First-principles data

* chalcopyrite GaAlAs2 (space group I-42d): HSE06 formation enthalpy -0.5 eV/atom
* BiCdPtPd (space group Cmcm): r2SCAN formation enthalpy -0.3 eV/atom
* Ti4Ge7TcF32 (space group P1): r2SCAN+U+rVV10 formation enthalpy -2.8 eV/atom
* CoNiNaO4 (space group C2/m): r2SCAN+U+rVV10 formation enthalpy -1.2 eV/atom
* In4CdMgSe4S4 (space group F-43m): r2SCAN+rVV10 formation enthalpy -0.9 eV/atom
* VAl2CuN4 (space group Pmn2_1): r2SCAN formation enthalpy -1.0 eV/atom
* PtNi2Co (space group P4/mmm): r2SCAN formation enthalpy -0.1 eV/atom
* ullmannite-type PdSbS (space group P2_13): r2SCAN formation enthalpy -0.4 eV/atom
* Li2SrSiO4 (lithium strontium orthosilicate) (space group Ama2): HSE06 formation enthalpy -2.7 eV/atom
* Ca2ZnGeO5 (space group Pnma): r2SCAN formation enthalpy -2.4 eV/atom
* Na2MoO2F4·H2O (space group P212121): r2SCAN+rVV10 formation enthalpy -2.3 eV/atom
* SeO2 (selenium dioxide) (space group I4/m): r2SCAN+rVV10 formation enthalpy -0.7 eV/atom [measured: SeO2 (P42/mbc): formation enthalpy -231 kJ/mol (298 K)]
* RhSnF7 (space group C2221): r2SCAN formation enthalpy -2.2 eV/atom
* BiAuBa2 (space group Fm-3m): r2SCAN+rVV10 formation enthalpy -1.0 eV/atom
* Al2Y2C3 (space group R-3m): r2SCAN formation enthalpy -0.5 eV/atom
* Mg2Na3SbO6 (space group C2/m): r2SCAN formation enthalpy -2.2 eV/atom
* Co27Mn26Lu (space group Pm-3m): r2SCAN formation enthalpy -0.1 eV/atom
* beta-indium monoselenide: r2SCAN+rVV10 formation enthalpy -0.7 eV/atom [measured: InSe (R3m): formation enthalpy -118 kJ/mol, or -0.611 eV per atom (at 298 K)]
* In3Zr2Na (space group P4/mmm): r2SCAN+rVV10 formation enthalpy -0.3 eV/atom
* Bi3Sb2I5F10 (space group P-1): r2SCAN+D4 formation enthalpy -1.8 eV/atom
* MgAg6In (space group P4/mmm): r2SCAN formation enthalpy -0.1 eV/atom
* K2Ba2Zr2Nb10O17F2 (space group I4/mmm): r2SCAN formation enthalpy -2.8 eV/atom
* NiPd3GeSb3 (space group Pm): r2SCAN formation enthalpy -0.3 eV/atom
* PtMnB (space group Cmcm): r2SCAN formation enthalpy -0.4 eV/atom